## RhPtNiAl₃ intermetallic in P3m1, -3% biaxial strain in the (0001) plane
BEEF-vdW results
average volume per atom: 13.2 Å3/atom

## vulcanite CuTe in Pmmn, +1.5% biaxial strain in the (001) plane
r²SCAN+D3(BJ) results
average volume per atom: 22.8 Å3/atom
measured: unstrained CuTe (Pmmn): volume 21.37 Å³/atom (diffraction)

## BaCaAuAs in F-43m
TM results
average volume per atom: 27.1 Å3/atom

## ZrPt2S3Se3 in Cm
rVV10 results
average volume per atom: 22.1 Å3/atom

## chalcopyrite BeGeN₂, +0.8% biaxial strain in the (001) plane
PET-OMat-S (machine-learned potential) results
average volume per atom: 9.5 Å3/atom

## antiperovskite Mg₃NBi
LDA results
average volume per atom: 16.4 Å3/atom

## K₂CaH₃F in Immm, +0.5% biaxial strain in the (001) plane
r2SCAN results
average volume per atom: 19.5 Å3/atom

## Cu2HgSiS4 in I-42m
PET-MAD-S 1.6 (machine-learned potential) results
average volume per atom: 19.2 Å3/atom

## strontium hafnium sulfide Sr₂Hf₃S₈ in C2/m
PET-MAD-S 1.6 (machine-learned potential) results
average volume per atom: 25.5 Å3/atom

## Se in Cmme
rVV10 results
remark: doubtful: it relaxed to a cell whose proportions differ from the given one's by over 8%
average volume per atom: 30.0 Å3/atom
measured: Se (P21/c): volume 28.47 Å³/atom (173 K, diffraction)

## cadmium mercury selenide Cd₄HgSe₅ in R3m, at 8 GPa
r2SCAN results
average volume per atom: 25.7 Å3/atom

## HfAuPtZn intermetallic in F4̄3m
r2SCAN results
average volume per atom: 16.9 Å3/atom